GaCsS2-mC16 by DFT-LDA (remark: doubtful) => electron effective mass 0.29 m_e
GaIn5Se6, 2D slab by GGA-PBE (remark: doubtful: it includes the strain energy of another functional's geometry) => formation energy -0.53 eV/atom
ditantalum pentoxide, slab cut parallel to the (010) plane, thickness ≈ 13 Å, S substituted for the outermost O by DFT-LDA => work function 4.57 eV
ordered Sc0.5Al0.25Ga0.25N (space group P4/mmm, tetragonal), neutral Al-on-Sc antisite defect, 32-atom host supercell, chemical potentials taken from the elemental phases by GGA-PBE => formation energy 1.19 eV
CsCl-type RuSi (space group Pm-3m), (110) surface, 4.2 Å film by DFT-LDA (remark: doubtful) => density of states within about 0.2 eV of the Fermi level 0.813 states/eV per atom
(110)-oriented zinc blende mercury(II) telluride surface, 11.8 Å thick film by DFT-LDA => electron affinity 4.21 eV [measured: HgTe (F-43m): electron affinity = 5.5 eV]
IrSbS (space group Pmn21, orthorhombic) by PW91 => hole mass (harmonic mean over directions) 0.452 m_e
iron tetraboride, slab cut parallel to the (010) plane, thickness ≈ 8 Å, P substituted for the outermost B by GGA-PBEsol => computed band gap 0.00 eV
(11-20)-oriented ferroelectric lithium metaniobate surface (space group R3c, rhombohedral), 5.1 Å thick film by GGA-PBE => electron affinity 2.81 eV [measured: LiNbO3 (R3c): electron affinity = 1.5 eV]
Al3CuNiPt (space group R3m, rhombohedral), Zn atom occupying an Al lattice site (next to 3 Al, 3 Cu, 3 Ni and 1 Pt), site fraction 1/12 by r²SCAN => lattice constant a 4.023 Å, lattice constant c 20.23 Å, mean distance from the doped site to its 10 nearest neighbours 2.693 Å, change in volume per atom -0.134 %
(010)-oriented Zr2HfN3 surface (space group Immm, orthorhombic), 9.1 Å thick film by DFT-LDA (remark: doubtful: it includes the strain energy of another functional's geometry) => surface energy 1.91 J/m2
(100)-oriented Ni2CeSiGe surface (space group I4mm, tetragonal), 8.2 Å thick film by GGA-PBE => surface energy 1.51 J/m2
ordered In0.8Ga0.2P0.8As0.2 (space group Cm, monoclinic), neutral As-on-P antisite defect (site 3 of 4), 30-atom host supercell, chemical potentials taken from the elemental phases by GGA-PBE => formation energy -0.09 eV
rhombohedral indium(II) selenide, 2D slab, 3L by PBE+D3(BJ) => electron affinity 4.71 eV [measured: InSe (layered, R3m): electron affinity = 4.45 eV (few layers)]
iron mononitride (space group I-4m2, tetragonal), neutral B interstitial defect, 32-atom supercell at +2.4% (001) epitaxial strain by GGA-PBEsol => largest shift of a host atom 1.646 Å
Mg2SO (space group P4/mmm, tetragonal) by revTPSS => volume 14.0 Å³/atom
(010)-oriented NbTaSe3 surface (space group P21/m, monoclinic), 6.9 Å thick film by RPBE => work function 4.67 eV
caesium magnesium fluoride (space group Pm-3m, cubic), In atom occupying a Mg lattice site, 25% In doping by GGA-PBEsol => net spin moment of the cell 0.969 μB, largest spin moment on one atom 0.317 μB
Li2TaNbO6 (space group R-3), (11-20) surface, 7.8 Å film by HSE06@PBE => computed band gap 4.60 eV
3R-MoS2 (space group R3m), sheet, 1 layer by GGA-PBEsol => computed smallest direct gap 1.810 eV
AgScP2S6 (space group P-31c, trigonal), Hf atom occupying a Sc lattice site, site fraction 1/4 by r2SCAN+D3(BJ) => lattice constant a 6.156 Å, lattice constant c 12.78 Å, mean distance from the doped site to its 6 nearest neighbours 2.576 Å, change in volume per atom -0.222 %
(001)-oriented titanium(II) selenide surface (space group Pnma, orthorhombic), 9.3 Å thick film by GGA-PBE => density of states within about 0.2 eV of the Fermi level 1.396 states/eV per atom
TiSiO4 (space group F-43m) by GGA-PBEsol (remark: doubtful) => hole mass (harmonic mean over directions) 1.630 m_e
CuAl7 (space group Pmmm), (110) surface, 9.1 Å film by MACE-MPA-0 (machine-learned potential) => surface energy 0.73 J/m2